First-principles data

Task: estimate the DFT-HSE06 result for KYSiSe2S2 in P21.
Answer: calculated band gap 3.48 eV

Q: What does PET-OMat-S (machine-learned potential) give for Ir10NiPd in I4/mmm?
A: The bulk modulus is 296 GPa.

In the lab, Bi2 Se3 (rhombohedral tetradymite, R-3m) shows a bulk modulus of 53 GPa (300 K, high-pressure powder XRD).
Task: estimate the rVV10 result for Bi2 Se3 in Cm.
Answer: bulk modulus 37 GPa

Task: estimate the SCAN result for SrSnTeO6 in P312 (remark: doubtful: it includes the strain energy of another functional's geometry).
Answer: formation energy -2.03 eV per atom

Q: What does DFT-r2SCAN give for a neutral V_H center (site 2 of 4) in F1 H4 Mn1 O5 P1 in P-1 (24-atom cell, chemical potentials of the pure elements) (remark: doubtful: it includes the strain energy of another functional's geometry)?
A: The formation energy is 1.21 eV.

Q: What does DFT-r2SCAN give for S8 Sn2 Ti1 V1 in P2/m?
A: The density of states within about 0.4 eV of the Fermi level is 0.275 states/eV per atom, the spin polarisation near the Fermi level is 57.36 % and the largest spin moment on one atom is 1.106 μB.

Q: What does DFT-PBEsol give for Au6 Ni1 Pd1 in I4/mmm?
A: The lattice constant a is 4.029 Å, the lattice constant c is 15.65 Å, the density is 17.60 g/cm³, the mean distance to the nearest neighbour is 2.756 Å and the shortest distance between two atoms is 2.725 Å.

Task: estimate the DFT-HSE06 result for the (10-11) face of Rh4 Ru1 in R-3m (t_film = 4.6 Å).
Answer: density of states within about 0.2 eV of the Fermi level 1.073 states/eV per atom

Q: What does rev-vdW-DF2 give for a neutral V_Pt center (site 4 of 4) in Pt4 S1 Se4 Te3 in Pm (calculated in a cell of 24 atoms)?
A: The density of states within about 0.4 eV of the Fermi level is 0.368 states/eV per atom.

Q: What does DFT-r2SCAN give for a neutral Ni-on-In antisite in Ni8In2Bi in P4/mmm (44-atom cell)?
A: The mean outward shift of the defect site's first shell of neighbours is -0.110 Å and the largest shift of a host atom is 0.149 Å.

Task: estimate the DFT-PBEsol result for a neutral V_Pt center in Pd7 Pt2 in P-31m (Pd-rich limit, 27-atom supercell).
Answer: formation energy 1.49 eV

Q: What does LAK give for the (100) surface of In3PAs2 in Imm2 (8.5 Å film) (remark: doubtful: it includes the strain energy of another functional's geometry)?
A: The surface energy is 0.61 J/m².

Q: What does DFT-HSE06 give for the (11-20) surface of La3BiS2 in P-3m1 (6.4 Å film) (remark: doubtful: it includes the strain energy of another functional's geometry)?
A: The surface energy is 0.89 J/m².

Task: estimate the DFT-PBEsol result for the (100) face of Au1 Br4 Fr5 in I4/mmm (t_film = 7.8 Å).
Answer: electron affinity 2.21 eV

Task: estimate the MACE-MPA-0+D3(BJ) (machine-learned potential) result for a neutral As interstitial in Sr8AuAs5 in I-4 (28-atom cell, from the pure elements).
Answer: formation energy -0.07 eV

Task: estimate the DFT-HSE06 result for a Bi_Sn center (site 1 of 3) in Ge8 Si5 Sn3 in Pm (1/6 substitution).
Answer: calculated gap between filled and empty levels 0.000 eV